SevenNet-l3i5 (machine-learned potential) run on niobium iron antimonide in F4̄3m finished: aggregate compressional wave velocity V_P = 5.529 km/s, polycrystalline shear wave velocity = 2.751 km/s, Debye temperature from elastic wave velocities = 352.5 K; vs measured: Debye temperature 375 K (polycrystal, calorimetric, C/T vs T² fit below 11 K)
GGA-PBE run on InGaPAs in Pmm2, ε_biax = +1.5% in the (001) plane, all other strains zero finished: lowest zone-centre optic mode frequency (negative when imaginary) = 67.68 cm⁻¹